Formula, Symmetry, System, Functional, Result, experiment
orthorhombic Hg2 Pd1 Zn1, Pmm2, -3% (001) biaxial strain, DFT (PBEsol), lattice constant a 2.993 Å; lattice constant b 4.358 Å; lattice constant c 5.274 Å; density 13.83 g/cm³; mean distance to the nearest neighbour 2.728 Å; shortest distance from Hg to its first shell of neighbours 2.811 Å, -
rhombohedral Al1 In2 O6 Sc1, R3, -, DFT (PBEsol), lattice constant a 5.274 Å; lattice constant c 14.05 Å; density 5.851 g/cm³; mean distance to the nearest neighbour 1.986 Å, -
Ta6Cr3Mn3C2, Imm2, -, DFT (PBE), lattice constant a 8.098 Å; lattice constant b 8.110 Å; lattice constant c 11.46 Å, -
tetragonal Ba1 Hf2 O6 Sr1, I-42m, +1% (110) biaxial strain, DFT (PBE), lattice constant a 5.883 Å; lattice constant c 8.484 Å; density 7.669 g/cm³; mean distance to the nearest neighbour 2.234 Å; shortest distance from Hf to its first shell of neighbours 2.092 Å; longest distance from Hf to its first shell of neighbours 2.126 Å, -
ScNbSi2, Pmn21, -, DFT (PBEsol), lattice constant a 3.659 Å; lattice constant b 6.876 Å; lattice constant c 5.128 Å; density 4.995 g/cm³; mean distance to the nearest neighbour 2.520 Å; shortest distance from Si to its first shell of neighbours 2.408 Å, -
tetragonal Co3 Mo1 Rh3 Ti1, P4mm, +1.6% (001) biaxial strain, DFT (PBEsol), lattice constant a 3.745 Å; lattice constant c 7.218 Å; density 10.32 g/cm³; mean distance to the nearest neighbour 2.540 Å; shortest distance from Mo to its first shell of neighbours 2.473 Å; longest distance from Mo to its first shell of neighbours 2.649 Å, -
tetragonal F3 Fe1 K1, P4/mmm, -, DFT (PBEsol), lattice constant a 4.053 Å; lattice constant c 8.252 Å; density 3.722 g/cm³; mean distance to the nearest neighbour 2.202 Å, -
hexagonal Ga1 K1 O4 Si1, P6_3, -, DFT (PBEsol), lattice constant a 5.183 Å; lattice constant c 8.935 Å; density 3.210 g/cm³; mean distance to the nearest neighbour 1.843 Å, -
tetragonal Ca3 Cl2 Cu2 O4, I4/mmm, -, r2SCAN+D3(BJ), lattice constant a 3.837 Å; lattice constant c 21.06 Å; density 4.094 g/cm³; mean distance to the nearest neighbour 2.226 Å, "a = 3.861, c = 21.349 Å (powder X-ray diffraction)"
MoAl2, I41/amd, -, DFT (PBE), lattice constant a 3.899 Å; lattice constant c 24.04 Å; density 5.449 g/cm³; mean distance to the nearest neighbour 2.641 Å; shortest distance from Al to its first shell of neighbours 2.637 Å; longest distance from Al to its first shell of neighbours 2.888 Å, -
orthorhombic O5 Ta2, Pmm2, -1% (001) biaxial strain, DFT (PBE), lattice constant a 3.827 Å; lattice constant b 7.342 Å; lattice constant c 6.272 Å; density 8.326 g/cm³; mean distance to the nearest neighbour 1.938 Å; shortest distance from O to its first shell of neighbours 1.925 Å, "unstrained O5 Ta2 (α, tetragonal): density 8.53 g/cm³ (X-ray)"
monoclinic Mg1 O2 Zn1, Pm, +2% (010) biaxial strain, DFT (PBEsol), lattice constant a 5.746 Å; lattice constant b 3.203 Å; lattice constant c 10.51 Å; density 4.177 g/cm³; mean distance to the nearest neighbour 1.982 Å; shortest distance from Zn to its first shell of neighbours 1.981 Å, -